Computed values

DFT (r2SCAN) predicts that Mo3NP in Cmcm has an average volume per atom of 12.6 Å^3/atom.
MACE-MPA-0 (machine-learned potential) gives RbAuF4 in P4/mmm (10 GPa) an average volume per atom of 17.1 Å^3/atom. Experimentally, RbAuF4 (I4/mcm) at ambient pressure has a volume of 18.86 Å³/atom (diffraction).
DFT (r2SCAN) predicts that Sn2GeC in I-42d has a mass density of 6.196 g cm⁻³, a mean NN distance of 2.331 Å, a lattice parameter a of 5.621 Å, a c-axis length of 10.93 Å and a mean C-site bond distance (CN = 4) of 2.236 Å.
DFT (LDA) predicts that CsNaPdSi2 in P-6m2 (remark: doubtful: the gap is so narrow that the bands may be inverted) has a harmonic mean of the directional hole effective masses of 0.417 m_e.
hybrid DFT (HSE06) predicts that Ba2CrNbO6 in Fm-3m (under uniaxial strain of +0.8% in the [111] direction) (remark: not the ground state) has a theoretical bandgap of 3.28 eV.
rSCAN predicts that CsAu in Pm-3m (2 GPa) has an average volume per atom of 35.2 Å^3/atom. When CsAu (Pm-3m) at ambient pressure is measured, the volume is 38.60 Å³/atom (293 K, diffraction).
optPBE-vdW predicts that Mg3Pt2Cd2 in R-3m has an average volume per atom of 19.7 Å^3/atom.
DFT (r2SCAN) gives TiTa5Ge3 in R3 (+0.8% biaxial strain in the (0001) plane) a density of electronic states g(E) within roughly 0.2 eV on either side of the Fermi level of 0.427 states/eV per atom, an elastic strain energy of 1.142 meV atom⁻¹ and a mean in-plane stress σ∥ (positive = tensile) of 1.178 GPa.